Calculated properties

Within r2SCAN+rVV10, C₆H₆CaCl₂N₂O (space group Pc) is found to have an electrons per atom (filled shells, H 1s) of 0.6, a band centre from the valence band top (filled shells, H 1s) of -5.60 eV, an electrons per atom (filled shells, Cl 3p) of 5.8 and a band centre from the valence band top (filled shells, Cl 3p) of -0.77 eV.
In₃IrRh₂Mg₃ (space group P6̄2m) was studied in r2SCAN, where its resistivity times mean free path along worst axis equals 19.1 ×10⁻¹⁶ Ω m².
Within r2SCAN, Y3Rh9Si2Bi3 (space group P-62m) is found to have a field gradient Vzz (Y) of 1.45 ×10²¹ V/m², a field gradient's asymmetry (Y) of 0.60, a field gradient Vzz (Si) of -2.26 ×10²¹ V/m², a field gradient's asymmetry (Si) of 0.00, a field gradient Vzz (Bi) of -5.65 ×10²¹ V/m² and a field gradient's asymmetry (Bi) of 0.72.
Within r2SCAN+rVV10, Bi₂MgSr (space group P4/nmm) is found to have a states at the Fermi level per eV per atom of its element (Sr 4d) of 0.35, a states at the Fermi level per eV per atom of its element (Bi 6s) of 0.010 and a states at the Fermi level per eV per atom of its element (Bi 6p) of 0.27.
InPd₂RuSc₄ (space group R3̄m) was studied in r2SCAN, where its mean Bader charge (Sc) equals 1.53 e, its mean Bader charge (Ru) equals -1.90 e, its mean Bader charge (Pd) equals -1.60 e and its mean Bader charge (In) equals -1.03 e.
Within r2SCAN+rVV10, TbPr₂K₃Se₆ (space group C2/m) is found to have a nearest neighbours (Tb–Se) of 2.90 Å, a nearest neighbours (Pr–Se) of 2.99 Å and a nearest neighbours (K–Se) of 3.27 Å.
Within r2SCAN, ZrNbSi (space group I4/mmm) is found to have an elastic constant (C11) of 201 GPa, an elastic constant (C12) of 176 GPa, an elastic constant (C13) of 81.9 GPa, an elastic constant (C33) of 326 GPa, an elastic constant (C44) of 88.4 GPa and an elastic constant (C66) of 140 GPa.
KH₇C₃O₃ (space group C2/m) was studied in r2SCAN+rVV10, where its elastic constant (C44) equals 0.7 GPa, its elastic constant (C55) equals 12.1 GPa, its elastic constant (C66) equals 29.3 GPa, its elastic constant (C15) equals 0.6 GPa, its elastic constant (C25) equals -1.1 GPa and its elastic constant (C35) equals 1.3 GPa.
Li2Hg2In (space group P4/mbm) was studied in r2SCAN, where its states at Fermi level with spin-orbit coupling equals 0.32 per eV per atom.
Within r2SCAN, Ti2TaGe (space group P4/mmm) is found to have a field gradient Vzz (Ti) of -0.58 ×10²¹ V/m², a field gradient's asymmetry (Ti) of 0.00, a quadrupole coupling size (Ti) of 3.47 MHz, a highest NQR line (Ti) of 0.744 MHz, a field gradient Vzz (Ta) of 22.8 ×10²¹ V/m² and a field gradient's asymmetry (Ta) of 0.00.
NiMn₅P₆O₂₄ (space group R3) was studied in r2SCAN+U, where its shear modulus equals 63.8 GPa, its Young's modulus equals 158 GPa, its Poisson ratio equals 0.24, its density equals 3.56 g/cm³, its hydrostatic bulk modulus equals 98.7 GPa and its universal anisotropy index equals 0.13.
Within r2SCAN+U, Fe₄O₃F₅ (space group Cmcm) is found to have an electron density of states mass of 15 m_e, an effective density of conduction states at 300 K of 1.4e+21 per cm³, a distance to the next conduction band of its spin of 0.00 eV, a distance to the conduction bottom of the other spin of 0.12 eV, a hole mass of 13 m_e and a hole density of states mass of 9.5 m_e.
ZrMn₄Ag₃O₁₂ (space group Im3̄) was studied in r2SCAN+U, where its electrons per atom (filled shells, O 2p) equals 5.0 and its band centre from the Fermi level (filled shells, O 2p) equals -4.19 eV.
Fr2U3S6 (space group C2/m) was studied in r2SCAN+rVV10, where its volume equals 33.2 Å³ per atom.
Within r2SCAN, MgCu2-type Pt₂Ce is found to have a field gradient Vzz (Ce) of 0.00 ×10²¹ V/m².
Within HSE06, Mg₄P₆N₁₂Te (space group I4̄3m) is found to have a theoretical band gap of 6.09 eV.
Within r2SCAN+rVV10, CrGaTe₃ (space group Pnma) is found to have an electron density of states mass of 1.3 m_e, an effective density of conduction states at 300 K of 3.7e+19 per cm³, a distance to the next conduction band of its spin of 0.00 eV, a distance to the conduction bottom of the other spin of 0.56 eV, a hole mass of 0.95 m_e and a hole density of states mass of 1.0 m_e.
Ba6As2PO (space group P21/c) was studied in r2SCAN+rVV10, where its mean Bader charge (Ba) equals 1.20 e, its mean Bader charge (As) equals -1.91 e, its mean Bader charge (P) equals -1.88 e and its mean Bader charge (O) equals -1.49 e.
Measurements on FeGaO3 (rhombohedral, R3c) find a band gap of 2.26 eV (film, nanostructure, UV-vis absorption). Within HSE06, gallium ferrite (FeGaO₃) (space group P1) is found to have a theoretical least direct gap of 3.58 eV.
Within r2SCAN, CuLi₃Na₂O₄ (space group C2/m) is found to have a hole mass (at 5° from [101]) of 1.3 m_e, a hole mass (along b) of 3.2 m_e and a hole mass (at 9° from [10−1]) of 24 m_e.
When SrTiP2O8 (phase not stated) is measured, the optical gap is 3.6 eV (UV absorption edge, UV-Vis absorption). SrTiP₂O₈ (space group C2/m) was studied in r2SCAN, where its theoretical band gap equals 3.04 eV.
BaCaCuSb2 (space group Cmc21) was studied in r2SCAN+rVV10, where its quadrupole coupling size (Ca) equals 0.795 MHz, its highest NQR line (Ca) equals 0.154 MHz, its field gradient Vzz (Cu) equals -1.36 ×10²¹ V/m², its field gradient's asymmetry (Cu) equals 0.71, its quadrupole coupling size (Cu) equals 7.25 MHz and its highest NQR line (Cu) equals 3.92 MHz.
Within r2SCAN, Ca₂RbIO₆ (space group Pnnm) is found to have a theoretical band gap of 3.54 eV.
Within r2SCAN+U shifted to the HSE06 gap, CrMoF5 (space group P21/c) is found to have an onset of direct absorption at 1 per μm of 4.10 eV, a theoretical onset above band gap of 0.13 eV, an onset of direct absorption at 10 per μm of 5.06 eV, a direct absorption at 589 nm of 0.00 per μm and an efficiency of an ideal solar cell 0.5 μm thick by direct absorption of 0.0 %.